Computed values

Crystal & Symmetry & Case & Method & Remark & Calculated band gap [eV] & measured \\
\hline
Na$_3$Be$_2$ZnP$_3$ & Cmcm & start: r²SCAN & GW (G0W0 from r2SCAN) & - & 2.56 & - \\
In3AlAs4 & P-43m & - & HSE06 & - & 1.04 & - \\
BaGeF$_6$ & R-3m & - & HSE06 & - & 8.56 & - \\
SiSe & Cmc21 & - & HSE06 & - & 1.45 & - \\
KC$_3$ON$_4$H & Fdd2 & - & HSE06 & - & 3.83 & - \\
MgScGaO$_4$ & P2/m & - & r²SCAN & - & 3.88 & - \\
Be(HCO$_3$)$_2$ & C222$_1$ & - & r2SCAN+rVV10 & - & 6.53 & - \\
PbGe$_3$O$_8$ & P-3m1 & - & HSE06 & - & 2.66 & - \\
ZnMoO$_4$ & P2/c & - & r2SCAN+U+rVV10 & - & 2.57 & band gap = 3.17 eV (powder, diffuse reflectance) \\
inverse spinel Mg$_2$TiO$_4$ & Imma & - & HSE06 & - & 4.45 & - \\
PbZrO$_4$ & P2/c & - & r2SCANh & - & 3.23 & - \\
NaInSeS & R3m & - & HSE06 & - & 2.09 & - \\
alarsite (AlAsO$_4$) & - & - & r²SCAN & - & 5.02 & - \\
delafossite SmCuO$_2$ & - & - & r²SCAN & 4f levels left out & 2.77 & - \\
La$_5$AgS$_8$ & I-4 & - & HSE06 & - & 2.41 & - \\
CuAlI4 & P-43n & - & r2SCAN+rVV10 & - & 3.17 & - \\
LiAgCuMg4In2AlS10 & P1 & - & HSE06 & - & 2.69 & - \\
LiInO$_2$ & P2 & - & HSE06 & - & 3.07 & LiInO2 (tetragonal, I41/amd): band gap = 4.0 eV (powder, UV-vis diffuse reflectance) \\
spinel CdCr$_2$Se$_4$ & - & - & HSE06 & - & 1.26 & band gap = 1.16 eV (20 K) \\
KZnAs & P6$_3$/mmc & - & G0W0 with spin-orbit coupling & - & 1.39 & - \\
Au$_4$PaSb$_3$P$_8$F$_{48}$ & P-1 & start: r²SCAN & GW (G0W0 from r2SCAN) & - & 7.74 & - \\
KLaF4 & Pnma & - & r²SCAN & - & 7.19 & - \\
InAl$_2$As$_3$ & Pmn2$_1$ & - & G0W0 with spin-orbit coupling & - & 1.23 & - \\
Ca$_2$PbF$_6$ & Pnma & - & HSE06 & - & 6.19 & - \\